Computed values

PBEsol run on cubic AsCa3I3 in Pm-3m finished: mean atomic volume = 33 Å³ per atom
r2SCAN+SOC run on BaCaTi2O6 in P4/mmm, -1% uniaxial strain along [001] finished: mean atomic volume = 12 Å³ per atom
LDA run on AsGePbSb in R3m finished: mean atomic volume = 27 Å³ per atom
rev-vdW-DF2 run on ordered Ta0.5Nb0.5N in P-6m2 finished: mean atomic volume = 11 Å³ per atom
MACE-MPA-0 (machine-learned potential) run on Fe3Zn4 in C2/m (remark: doubtful: it relaxed to a cell whose proportions differ from the given one's by over 8%) finished: mean atomic volume = 13 Å³ per atom
PET-OMAD-S (machine-learned potential) run on InN in P63/mmc finished: mean atomic volume = 13 Å³ per atom [experiment: InN (P63mc): volume 15.39 Å³/atom (diffraction)]
MACE-MPA-0 (machine-learned potential) run on IrRu5 in R32, uniaxial strain ε = -1% along [11-20] finished: mean atomic volume = 14 Å³ per atom
RPBE run on Ni in Fm-3m finished: mean atomic volume = 11 Å³ per atom [experiment: volume 10.94 Å³/atom (293 K, diffraction)]
PET-OMAD-S (machine-learned potential) run on IrNiSi2 in Pmn21, ε_biax = -3% in the (001) plane finished: mean atomic volume = 13 Å³ per atom
PBE run on Co2NiPt3 in P-3m1 finished: mean atomic volume = 14 Å³ per atom
PBE run on AgAlCaLi in F-43m, 5 GPa finished: mean atomic volume = 18 Å³ per atom
MACE-MPA-0+D3(BJ) (machine-learned potential) run on GeMgN2 in P3m1, ε_biax = -1.5% in the (0001) plane finished: mean atomic volume = 12 Å³ per atom
r²SCAN run on HfSiO4 in C2/m finished: mean atomic volume = 11 Å³ per atom [experiment: HfSiO4 (I41/amd): volume 10.73 Å³/atom (diffraction)]
PBEsol run on Ta2Nb3N5 in C2/m, at 4 GPa finished: mean atomic volume = 10 Å³ per atom
RPBE run on Li6O4Zn in P42/nmc, ε_biax = +1.5% in the (001) plane finished: mean atomic volume = 10 Å³ per atom
rev-vdW-DF2 run on CdI2-type NiTe2 finished: mean atomic volume = 23 Å³ per atom [experiment: volume 22.94 Å³/atom (diffraction)]
PET-OMAD-S+D3(BJ) (machine-learned potential) run on AuI4Li in P21/c, ε_biax = +0.5% in the (001) plane finished: mean atomic volume = 29 Å³ per atom [experiment: unstrained AuI4Li (P21/c): volume 33.09 Å³/atom (diffraction)]
rigid-ion Morse (force field) run on O2Ti in P3221 finished: mean atomic volume = 19 Å³ per atom [experiment: O2Ti (P42/mnm): volume 10.39 Å³/atom (diffraction)]
PBEsol run on ordered AgTa0.5Nb0.5O3 in R3, ε_biax = +3% in the (0001) plane finished: mean atomic volume = 12 Å³ per atom
PBE run on ordered Hf1.5Zr0.5CN in C2/m, ε_biax = -2.4% in the (001) plane finished: mean atomic volume = 12 Å³ per atom
MACE-MPA-0 (machine-learned potential) run on O8Si3Ti in P-43m finished: mean atomic volume = 8 Å³ per atom
PBE run on ordered InAs0.25Sb0.75 in P-4m2 finished: mean atomic volume = 35 Å³ per atom
PBE run on CdMgSTe in R3m, +2% biaxial strain in the (10-10) plane finished: mean atomic volume = 30 Å³ per atom
PET-MAD-S 1.6 (machine-learned potential) run on zinc-blende CTi finished: mean atomic volume = 13 Å³ per atom [experiment: CTi (Fm-3m): volume 10.13 Å³/atom (diffraction)]
SevenNet-l3i5+D3(BJ) (machine-learned potential) run on ordered Mg0.25Zn0.75O in Pmm2 finished: mean atomic volume = 12 Å³ per atom
PBE run on AgCu2Sn in F-43m finished: mean atomic volume = 16 Å³ per atom
PBEsol run on CoF6K3 in Fm-3m, ε_biax = +4.5% in the (001) plane finished: mean atomic volume = 18 Å³ per atom
rigid-ion Morse (force field) run on Ca2O6SiTi in Fm-3m finished: mean atomic volume = 10 Å³ per atom [experiment: volume 10.17 Å³/atom (diffraction)]
SevenNet-l3i5 (machine-learned potential) run on AsIn3N2 in P3m1 finished: mean atomic volume = 20 Å³ per atom
PBE run on FeLa2Tl10 in I4/mmm finished: mean atomic volume = 32 Å³ per atom
PBEsol run on N5Ti8 in P-4m2, ε_biax = +1.5% in the (100) plane finished: mean atomic volume = 12 Å³ per atom
PET-OMat-S (machine-learned potential) run on B2FeNi3 in Fmm2, ε_biax = -0.75% in the (100) plane finished: mean atomic volume = 9 Å³ per atom